Computed values

Crystal & Symmetry & Case & Method & Remark & Result & expt. \\
\hline
InVO4-III & - & - & DFT-PBEsol & - & low-frequency dielectric constant 9.2 & - \\
Cu3N & Pm-3m & neutral Va_Cu center, supercell of 32 atoms & DFT-PBEsol & - & average displacement of first-nearest-neighbor atoms away from the defect site 0.013 angstrom; maximum displacement of a host atom from its unrelaxed position 0.064 angstrom & - \\
B11 ZrAg & P4/nmm & - & r²SCAN+rVV10 & - & average volume per atom 19.8 Å3/atom & volume = 19.85 Å³/atom (diffraction) \\
ordered Ga0.25Al0.75P0.75As0.25(11-20) surface & R3m & slab thickness = 9.7 Å & r²SCAN+rVV10 & - & IP 5.77 eV & - \\
Ti2SiGe & Pmmm & neutral Ti vacancy (site 1 of 2), 32-atom cell, from the pure elements & DFT-PBE & - & ΔEf 1.89 eV & - \\
SrSnS2 & P21/c & (010) surface, 5.8 Å film & DFT-PBEsol & - & calculated smallest direct gap 1.519 eV & - \\
Mo3ReS8 & Imm2 & Sb_S center (site 2 of 4), 12.5% Sb-doped & optB88-vdW & doubtful: the average over energy may be far from the value at the Fermi level itself, and can even change the other way & density of states within about 0.4 eV of the Fermi energy 0.044 states/eV per atom & - \\
ordered Hf0.5Zr0.5O2(001) surface & P2_1 & slab thickness = 10.5 Å & DFT-r2SCAN & - & E_vac − E_CBM 1.19 eV & - \\
CdHgSTe & P3m1 & (11-20) surface, 8.9 Å film & PBEsol+D3(BJ) & - & IP 5.58 eV & - \\
WMo2S3Se3 & Cm & 2D slab, number of layers: 2 & DFT (LDA) & - & calculated smallest direct gap 1.418 eV & - \\
TiW & Cmmm & - & PET-MAD-S 1.6 (machine-learned potential) & - & average volume per atom 16.1 Å3/atom & - \\
ordered Mg0.5Zn0.5O & Cm & - & DFT-PBEsol & - & lattice parameter a 11.70 angstrom; lattice constant b 3.268 angstrom; unit cell dimension c 5.610 angstrom; crystallographic density Dx 4.271 g/cm^3; avg. NN distance rNN 1.967 angstrom; β (conventional cell) 118.1 deg & - \\